Calculated properties

Compound & Space group & lab value & Method & Remark & Result \\
\hline
Pt2MnSi & I4/mmm & - & r2SCAN & - & largest local moment 3.89 μ_B; spontaneous magnetization 0.00 T; absolute value of the spin polarization at E$_F$ 0.0 %; energetic preference for ferromagnetism over the lowest-lying alternative ordering -29 meV per magnetic atom \\
LiV(PO4)F2 & P-1 & - & r2SCAN+U & the magnetic order is undecided & largest local moment 0.80 μ_B; spontaneous magnetization 0.09 T; energetic preference for ferromagnetism over the lowest-lying alternative ordering 0.0 meV per magnetic atom \\
Ti$_2$MnFeCo$_4$ & #99 & - & r2SCAN & - & largest local moment 3.47 μ_B; spontaneous magnetization 1.27 T; absolute value of the spin polarization at E$_F$ 65 %; energetic preference for ferromagnetism over the lowest-lying alternative ordering 11 meV per magnetic atom \\
RaVHO$_2$ & #123 & - & r2SCAN+U+rVV10 & - & largest local moment 1.48 μ_B; spontaneous magnetization 0.00 T; energetic preference for ferromagnetism over the lowest-lying alternative ordering -124 meV per magnetic atom \\
Ca2MnSb2 & Ibam & - & r2SCAN & - & largest local moment 4.02 μ_B; spontaneous magnetization 0.00 T; energetic preference for ferromagnetism over the lowest-lying alternative ordering -219.6 meV per magnetic atom \\
Li$_2$NiW$_2$O$_8$ & #2 & ordered moment 1.8 μB (for Ni, at 1.5 K, by neutron diffraction, on a powder) & PBE & - & largest local moment 1.54 μ_B; spontaneous magnetization 0.00 T; energetic preference for ferromagnetism over the lowest-lying alternative ordering -14 meV per magnetic atom \\
LiAgFe$_2$Te$_4$ & #6 & - & r2SCAN & - & largest local moment 3.45 μ_B; spontaneous magnetization 0.00 T; energetic preference for ferromagnetism over the lowest-lying alternative ordering -383 meV per magnetic atom \\
TcMnAs & #129 & - & r2SCAN & - & largest local moment 3.85 μ_B; spontaneous magnetization 0.00 T; absolute value of the spin polarization at E$_F$ 0.0 %; energetic preference for ferromagnetism over the lowest-lying alternative ordering -93 meV per magnetic atom \\
K$_2$NaMnF$_6$ & #87 & - & r2SCAN+U & the magnetic order is undecided & largest local moment 3.25 μ_B \\
BaAg$_3$(PO$_4$)$_2$ & #2 & - & r2SCAN & the magnetic order is undecided & largest local moment 0.44 μ_B; spontaneous magnetization 0.00 T; energetic preference for ferromagnetism over the lowest-lying alternative ordering -1 meV per magnetic atom \\
CsFeO$_2$ & #19 & CsFeO2 (Pbca): ordered moment 3.9 μB (for Fe, neutron powder diffraction) & r2SCAN+rVV10 & - & largest local moment 3.47 μ_B; spontaneous magnetization 0.00 T; energetic preference for ferromagnetism over the lowest-lying alternative ordering -499 meV per magnetic atom \\
Th$_2$Fe$_{12}$Co$_3$Ga$_2$ & #166 & - & r2SCAN & - & largest local moment 2.82 μ_B; spontaneous magnetization 1.49 T; absolute value of the spin polarization at E$_F$ 49 %; energetic preference for ferromagnetism over the lowest-lying alternative ordering 129 meV per magnetic atom \\
CuF$_4$ & #64 & - & r2SCAN & - & largest local moment 0.41 μ_B; spontaneous magnetization 0.00 T; absolute value of the spin polarization at E$_F$ 0.0 %; energetic preference for ferromagnetism over the lowest-lying alternative ordering -17.2 meV per magnetic atom \\
HfCo8 & I4/mmm & - & r2SCAN & - & largest local moment 1.79 μ_B; spontaneous magnetization 1.38 T; absolute value of the spin polarization at E$_F$ 70 %; energetic preference for ferromagnetism over the lowest-lying alternative ordering 149.3 meV per magnetic atom \\
La$_4$Gd$_2$Pb$_2$C & #139 & - & PBEsol & - & largest local moment 6.86 μ_B; spontaneous magnetization 0.00 T; absolute value of the spin polarization at E$_F$ 0.0 %; energetic preference for ferromagnetism over the lowest-lying alternative ordering -18 meV per magnetic atom \\
vanadium dioxide & #14 & - & r2SCAN+U & - & largest local moment 0.80 μ_B; spontaneous magnetization 0.35 T; energetic preference for ferromagnetism over the lowest-lying alternative ordering 14 meV per magnetic atom \\
CsFeScTe$_3$ & #63 & - & r2SCAN+rVV10 & - & largest local moment 3.28 μ_B; spontaneous magnetization 0.00 T; absolute value of the spin polarization at E$_F$ 0.0 %; energetic preference for ferromagnetism over the lowest-lying alternative ordering -43.4 meV per magnetic atom \\
bismuth manganite & #15 & saturation moment per atom 0.784 μB (monoclinic distorted perovskite, magnetization); BiMnO3 (monoclinic perovskite, C2): ordered moment 3.2 μB (for Mn, 20 K, neutron powder diffraction) & r2SCAN+U & - & largest local moment 4.01 μ_B; spontaneous magnetization 0.76 T; energetic preference for ferromagnetism over the lowest-lying alternative ordering 48.7 meV per magnetic atom \\
Mn$_7$PoO$_{12}$ & #204 & - & r2SCAN & the magnetic order is undecided & largest local moment 3.82 μ_B; spontaneous magnetization 1.18 T; absolute value of the spin polarization at E$_F$ 100 %; energetic preference for ferromagnetism over the lowest-lying alternative ordering -2 meV per magnetic atom \\
Mn$_5$NiGa$_3$ & #12 & - & r2SCAN & - & largest local moment 3.74 μ_B; spontaneous magnetization 1.37 T; absolute value of the spin polarization at E$_F$ 30 %; energetic preference for ferromagnetism over the lowest-lying alternative ordering -34 meV per magnetic atom \\
CoVO(AsO4) & C2/c & - & r2SCAN+U & - & largest local moment 2.63 μ_B; spontaneous magnetization 0.62 T; energetic preference for ferromagnetism over the lowest-lying alternative ordering 2 meV per magnetic atom \\
AmAsS & #129 & - & r2SCAN & - & largest local moment 5.94 μ_B; spontaneous magnetization 1.07 T; absolute value of the spin polarization at E$_F$ 92 %; energetic preference for ferromagnetism over the lowest-lying alternative ordering 6 meV per magnetic atom \\
Li2FeCrO4 & P-4m2 & - & r2SCAN & - & largest local moment 3.87 μ_B; spontaneous magnetization 0.00 T; energetic preference for ferromagnetism over the lowest-lying alternative ordering -63.2 meV per magnetic atom \\
Cr$_6$ZnAs$_6$Te & #160 & - & r2SCAN & - & largest local moment 3.01 μ_B; spontaneous magnetization 0.01 T; absolute value of the spin polarization at E$_F$ 61 %; energetic preference for ferromagnetism over the lowest-lying alternative ordering -44.6 meV per magnetic atom \\
Bi2CoFeO6 & I4mm & - & r2SCAN+U & - & largest local moment 3.70 μ_B; spontaneous magnetization 0.00 T; energetic preference for ferromagnetism over the lowest-lying alternative ordering -142 meV per magnetic atom \\
PbMnO(BO3) & Pnma & - & r2SCAN+U+rVV10 & - & largest local moment 3.31 μ_B; spontaneous magnetization 0.55 T; energetic preference for ferromagnetism over the lowest-lying alternative ordering 3 meV per magnetic atom \\
NiFeVO$_4$ & #91 & NiFeVO4 (spinel, Fd-3m): saturation moment per atom 0.1 μB & r2SCAN+U & - & largest local moment 3.72 μ_B; spontaneous magnetization 0.16 T; energetic preference for ferromagnetism over the lowest-lying alternative ordering -146 meV per magnetic atom \\
Cs4MnS4 & P-1 & - & r2SCAN & - & largest local moment 4.09 μ_B; spontaneous magnetization 0.00 T; energetic preference for ferromagnetism over the lowest-lying alternative ordering -143 meV per magnetic atom \\
EuBe$_3$Al$_2$O$_7$ & #1 & - & r2SCAN & - & largest local moment 6.81 μ_B; spontaneous magnetization 0.68 T; energetic preference for ferromagnetism over the lowest-lying alternative ordering 1 meV per magnetic atom \\
MnCrF4 & C2/m & - & r2SCAN & - & largest local moment 4.18 μ_B; spontaneous magnetization 0.15 T; energetic preference for ferromagnetism over the lowest-lying alternative ordering -14 meV per magnetic atom \\
Cs$_3$Co$_2$O$_5$ & #19 & - & HSE06 & - & largest local moment 2.99 μ_B; spontaneous magnetization 0.06 T; energetic preference for ferromagnetism over the lowest-lying alternative ordering -192 meV per magnetic atom \\
Li$_2$ReO$_3$ & #167 & - & r2SCAN & - & largest local moment 1.27 μ_B; spontaneous magnetization 0.00 T; energetic preference for ferromagnetism over the lowest-lying alternative ordering -302 meV per magnetic atom \\